Crystal & Symmetry & System & Theory & Remark & Result & measured \\
\hline
CdHgZn3Te5 & R3m & - & PET-OMAD-S (machine-learned potential) & without LO-TO splitting & highest optical phonon frequency at Γ 193 1/cm & - \\
CdMgO2 & R-3m, no. 166 & -1% isotropic strain within the (0001) plane & rev-vdW-DF2 & - & computed VBM–CBM gap 1.43 eV & - \\
Ga2PdY & R-3m, no. 166 & - & DFT-PBEsol & without LO-TO splitting & highest optical phonon frequency at Γ 220 1/cm & - \\
RbLiGa2S4 & I-4 & +3% biaxial strain in the (100) plane & DFT-PBEsol & - & V/N 24.1 Å^3/atom & - \\
HfLu2O5 & C2/c, no. 15 & constrained to the Lu2TiO5 lattice & DFT-HSE06 & - & computed VBM–CBM gap 6.45 eV & - \\
Zn2MgO3 & Immm, no. 71 & - & DFT-HSE06 & - & computed lowest direct band-gap energy E_dir 4.232 eV & Zn2MgO3 (alloy, P63mc): band gap = 3.99 eV (film, optical transmission) \\
GaMn2B6 & R-3m, no. 166 & constrained to the Al2GaB6 lattice & PET-OMat-S (machine-learned potential) & without LO-TO splitting & highest optical phonon frequency at Γ 837 1/cm & - \\
CoNi3Nb2 & R-3m, no. 166 & P = 7.5 GPa & DFT-PBEsol & - & volumetric strain -2.874 % & - \\
H4PbNCl3 & R3, no. 146 & +2.25% shear deformation between [1-100] and [0001] & DD-RSH-CAM & - & computed lowest direct band-gap energy E_dir 4.787 eV & - \\
Ga4AlBN6 & R3 & at 4 GPa & DFT-r2SCAN & - & V/N 10.0 Å^3/atom & - \\
Ca3Zn3Bi2SbH3 & R3 & - & PET-MAD-S 1.6+D3(BJ) (machine-learned potential) & - & V/N 19.7 Å^3/atom & - \\
AlSc2K3Sb3H3 & R3, no. 146 & - & HISS+SOC & - & computed VBM–CBM gap 2.38 eV & - \\